Calculations on the (10-10) facet of NiAs-type CrSb (d_slab = 10.3 Å) with GGA-PBE yield a vacuum work function of 4.8 eV. Calculations on a neutral O vacancy in MgO [Fm-3m] (54-atom cell, Mg-rich) with GGA-PBE yield an energy of formation of 1.2 eV. Calculations on a thin (001)-oriented layer of TaC (~9 Å thick, outermost Ta replaced by Ti) with LDA yield a vacuum work function of 4.4 eV. Calculations on In2Al8P5SbAs4 [Cm] with MACE-MPA-0 (machine-learned potential) yield a longitudinal sound speed in the polycrystalline material of 5.888 km/s, a speed of sound (shear waves, polycrystal) of 3.103 km/s and an elastic Debye temperature θD of 360.6 K. Calculations on GaAl2N3 [Cmc21] with LDA (remark: doubtful: it includes the strain energy of another functional's geometry) yield a formation energy per atom of -1.4 eV per atom. Calculations on the (11-20) surface of Hf2CN [R-3m] (9.7 Å film) with PET-OMat-S (machine-learned potential) yield a specific surface energy of 2.9 J/m². Calculations on the (010) facet of orthorhombic InS [Pnnm] (d_slab = 5.3 Å) with GGA-PBEsol yield a mean nearest-neighbour distance of 2.640 Å, a distance between the top and bottom atomic planes of the slab of 2.855 Å and a shortest nearest-neighbor distance of 2.640 Å. Calculations on orthorhombic WP with PET-MAD-S 1.6 (machine-learned potential) yield a volume of 15 Å³/atom. Experiment gives WP (Pnma) a volume of 14.39 Å³/atom (diffraction). Calculations on the (001) facet of rutile VO2 [P42/mnm] (d_slab = 5.7 Å) with GGA-PBE yield a specific surface energy of 1.0 J/m². With PBE0@PBE, we obtain for Mg2Zn3S4Se [Cm] a computed largest Eg near the Fermi energy of 3.651 eV and a computed energy gap between occupied and unoccupied states of 3.651 eV. With GGA-PBE, we obtain for La2Ni5Cu5 [Amm2] a N(E) within ~0.4 eV of EF of 0.562 states/eV per atom. Calculations on the (010) facet of ordered Sn0.5Si0.5O2 [Cmmm] (d_slab = 6.5 Å) with GGA-PBE yield an ionization energy of 7.5 eV. Calculations on a neutral W vacancy in TaW2C3 [P-6m2] (24-atom cell) with revTPSS yield a N(E) within ~0.4 eV of EF of 0.387 states/eV per atom. Calculations on CaCuO2 [P4/mmm] with r²SCAN yield a N(E) within ~0.4 eV of EF of 0.168 states/eV per atom. With BLYP, we obtain for the (10-10) facet of LuS [P63/mmc] (d_slab = 12.5 Å) a Fermi-level density of states of 0.776 states/eV per atom. Calculations on NiSi2 [Fm-3m] with GGA-PBEsol yield an a of 5.389 Å. In experiments on it, a = 5.406 Å (cubic).